{"compound": "Nb3Mo2Rh", "space_group": "P4/mmm", "method": "SG4", "electronic DOS in a window of about ±0.2 eV centered on the Fermi energy [states/eV per atom]": 0.713}
{"compound": "ordered CdSe0.5Te0.5", "space_group": "R3m", "method": "DFT (r2SCAN)", "remark": "without LO-TO splitting", "maximum zone-center phonon frequency (no LO-TO splitting) [cm-1]": 188}
{"compound": "Rb2Ra2SO2", "space_group": "C2/m", "method": "DFT (PBEsol)", "transverse elastic wave velocity in the polycrystal [km s⁻¹]": 1.500, "Debye temperature derived from elastic moduli [K]": 158.0}
{"compound": "LiRuPdIn", "space_group": "F-43m", "method": "PET-OMat-S (machine-learned potential)", "remark": "without LO-TO splitting", "maximum zone-center phonon frequency (no LO-TO splitting) [cm-1]": 355}
{"compound": "BaCrO3", "space_group": "Pm-3m", "system": "on the lattice of BaMoO3", "method": "SCAN", "electronic DOS in a window of about ±0.2 eV centered on the Fermi energy [states/eV per atom]": 0.806, "spin polarization near E_F [%]": 99.90, "maximum site-projected spin moment [μB]": 2.228}
{"compound": "magnesium sulphide", "space_group": "R3m", "method": "DFT (r2SCAN)", "cell volume per atom [Å³/atom]": 22.7, "lab value": "MgS (Fm-3m): volume 17.61 Å³/atom (diffraction)"}
{"compound": "In2GaAlP4", "space_group": "P3m1", "system": "at 8 GPa", "method": "hybrid DFT (HSE06)", "theoretical VBM–CBM gap [eV]": 1.77, "lab value": "Al0.25Ga0.25In0.5P (alloy, F-43m) at ambient pressure: band gap 2.25 eV (disordered alloy, at direct-indirect crossover composition)"}
{"compound": "Co2Al2GaSi", "space_group": "Imma", "method": "DFT (r2SCAN)", "formation energy per atom [eV atom⁻¹]": -0.32}